First-principles data

With the RPA on formation and cohesion (on r2SCAN's orbitals), we obtain for Co2 Zn1 Zr3 [P4/mmm] a cohesive energy E_coh from ACFDT-RPA of 4.79 eV/atom.
With r2SCAN, we obtain for Sr2RhNbO6 [R-3] a calculated density of 6.20 g/cm³, a formation energy with respect to competing phases of -35 meV/atom and an atomization energy per atom of 5.93 eV/atom.
Calculations on Au5 Sc3 [P4/mmm] with r2SCAN yield a magnetization M of 0.00 Bohr magnetons per atom.
With r2SCAN, we obtain for MgFeIr [Imma] a formation enthalpy of -0.23 eV/atom.
With diffusion Monte Carlo on cohesion (with LDA's fixed nodes), we obtain for Br1 Ca2 H3 [P-3m1] a DMC cohesive energy of 3.11 eV/atom.
Calculations on N2 Sc1 Ti2 [Immm] with r2SCAN+DMFT at 600 K yield a magnetic-ion share of the DMFT DOS at the gap edge where that share is smaller (0 if gapless or if a wide band sets the gap) of 0.00 %.
Calculations on orthorhombic bismuth chromite with HSE06 yield a calculated electronic band gap of 3.30 eV. As measured, BiCrO3 (monoclinic distorted perovskite, C2/c) has a band gap of 1.4 eV (powder, soft X-ray emission and absorption).
With r2SCAN, we obtain for cubic Rb2KGaF6 a magnetization M of 0.00 Bohr magnetons per atom.
With r2SCAN, we obtain for TmMn6Ga2Sn4 [P6/mmm] a bulk elastic modulus of 68 GPa.
With r2SCAN, we obtain for As2 Rb4 S5 (100) [Cc] a surface energy of 0.17 J/m².
Calculations on rubidium calcium bromide [Pnma] with diffusion Monte Carlo on cohesion (with LDA's fixed nodes) yield a DMC cohesive energy of 3.69 eV/atom.
With r2SCAN, we obtain for cobalt sulfarsenide [Pmn21] a calculated density of 6.23 g/cm³ and a formation energy with respect to competing phases of -64 meV/atom. When CoAsS (cobaltite, Pca21) is measured, the density is 6.33 g/cm³ (natural mineral).
With r2SCAN, we obtain for Ge6 Mg5 Pr4 [Cmc21] a calculated density of 5.19 g/cm³, a formation energy with respect to competing phases of -19 meV/atom and an electronic density of states at the Fermi level N(EF) of 0.09 per eV per atom.
Calculations on Cd1 In2 Nd1 (311) [P4/mmm] with r2SCAN yield a surface energy of 0.96 J/m².
Calculations on LiAg4F5 [P3m1] with r2SCAN yield a magnetization M of 0.00 Bohr magnetons per atom.
Calculations on Ca3 Co1 O6 Rh1 [R-3c] with HSE06 yield a highest magnetic moment on any atom of 2.70 μ_B, a magnetic polarization J of 0.00 T and an E(lowest non-FM order) − E(FM) of -1 meV per magnetic atom. Experimentally, Ca3 Co1 O6 Rh1 (R-3c) has an ordered moment of 3.7 μB (for Co, along c, ordered trigonal prismatic Co site, neutron diffraction) and a saturation moment per atom of 0.3636 μB (in a saturating field, field-induced saturation magnetisation).
Calculations on Ag1 Hg2 In1 Se4 [I-42m] (start: r²SCAN) with G0W0's levels and their symmetry (from r2SCAN, with HSE06's spin-orbit coupling) yield an energy margin of the topological classification (G0W0) of 0.07 eV and an E_inv (G0W0, negative for inverted bands) of 0.07 eV.
Calculations on Ba2 O5 Se1 [Pnma] with diffusion Monte Carlo on cohesion (with LDA's fixed nodes) yield a DMC cohesive energy of 4.55 eV/atom.
Calculations on Cu1 Na1 S2 [Pnnm] with r2SCAN yield a calculated electronic band gap of 1.01 eV.
With r2SCAN, we obtain for ditantalum silicide (001) [I4/mcm] a surface energy of 2.81 J/m².
Calculations on the (110) surface of Y4RuGa12 [Im-3m] with r2SCAN yield a surface energy of 1.29 J/m².
With r2SCAN, we obtain for Ir3 Y5 [P63/mcm] a shear modulus of elasticity of 25 GPa and a modulus of elasticity in tension of 68 GPa.
Calculations on the (001) surface of LiLaNi [Pnma] (no spin) with r2SCAN yield a surface energy of 0.77 J/m².
Calculations on Co1 Li1 Mn1 O4 [P4322] with r2SCAN yield a calculated density of 4.76 g/cm³, a formation energy with respect to competing phases of -39 meV/atom and an atomization energy per atom of 4.91 eV/atom.